r²SCAN predicts that Rh3Cu [P4/nmm] has a cell volume per atom of 13.2 Å³/atom. r²SCAN gives Ag₈Ga₇MoTe₄S₁₂ [P1] a cell volume per atom of 23.6 Å³/atom. r²SCAN predicts that Li₁₃Cu₄MgAl₁₅Se₇S₂₅ [P1] has a cell volume per atom of 20.0 Å³/atom. Experiment gives SiC (F-43m) a volume of 10.35 Å³/atom (diffraction). r²SCAN gives β-silicon carbide a cell volume per atom of 10.3 Å³/atom. r2SCAN+D4 predicts that copper ditelluride [P3̄m1] has a cell volume per atom of 23.3 Å³/atom. r²SCAN gives Li2GeOSe2 [Cmc21] a cell volume per atom of 19.2 Å³/atom. r²SCAN predicts that Sc₃Co₂Si₃ [Cmcm] has a cell volume per atom of 15.6 Å³/atom. r2SCAN+rVV10 gives Ca₅Cd₂O₇ [R3̄m] a cell volume per atom of 13.4 Å³/atom. r2SCAN+rVV10 predicts that ordered RhIn₀.₅Al₀.₅ [P4/mmm] has a cell volume per atom of 14.7 Å³/atom. r²SCAN predicts that Na₃Ti₈N₁₂ [P3̄m1] has a cell volume per atom of 11.1 Å³/atom. r²SCAN predicts that BiRh₂Te₃ [Pc] has a cell volume per atom of 24.3 Å³/atom. r²SCAN gives K₂Sn₃O₇ [Pnma] a cell volume per atom of 14.1 Å³/atom. Experiment gives LiInS2 (Pna21) a volume of 22.43 Å³/atom (diffraction). r2SCAN+rVV10 gives lithium indium sulfide [Pna2₁] a cell volume per atom of 22.5 Å³/atom. r²SCAN predicts that Mg₁₁Zn₄CrS₁₆ [I4/mmm] has a cell volume per atom of 17.2 Å³/atom. r²SCAN predicts that LaSiO₃ [P2₁/c] has a cell volume per atom of 15.1 Å³/atom. As measured, Rb2SiO3 (P21/c) has a volume of 19.01 Å³/atom (diffraction). r²SCAN predicts that Rb2SiO3 [Cmcm] has a cell volume per atom of 18.4 Å³/atom.